compound & symmetry & case & theory & remark & volume per atom [Å3/atom] & observed \\
\hline
Y2IrPd3 & R-3m & - & r2SCAN & - & 18.4 & - \\
PtO2F & C2221 & - & HSE06 & doubtful: it relaxed to a cell whose proportions differ from the given one's by over 8% & 17.6 & - \\
TlSnSbBr6 & P312 & -3.6% biaxial strain in the (0001) plane & HSE06 & - & 38.8 & - \\
Al6AsSb5 & Pmm2 & - & PBEsol & - & 28.2 & - \\
CaO & Pm-3m & at 4 GPa & SCAN+rVV10 & - & 11.8 & CaO (Fm-3m) at ambient pressure: volume = 13.92 Å³/atom (298 K, diffraction) \\
FeNaS2 & I-42d & - & HSE06 & - & 23.4 & FeNaS2 (I222): volume = 22.84 Å³/atom (diffraction) \\
Co3Ge2S2 & R-3m & - & PBEsol & - & 13.2 & - \\
ZnSiP2 & Pna21 & -0.75% uniaxial strain along [100] & HSE06 & - & 19.0 & - \\
Ca6SnSiO2 & Fm-3m & - & HSE06 & - & 21.7 & - \\
InCu6Ge & P4/mmm & - & HSE06 & - & 13.5 & - \\
NO2 & P-1 & at 4.5 GPa & LDA & - & 9.9 & NO2 (P21/c) at ambient pressure: volume = 13.54 Å³/atom (228 K, diffraction) \\
NiVNb2 & Ama2 & - & PBEsol & - & 14.7 & - \\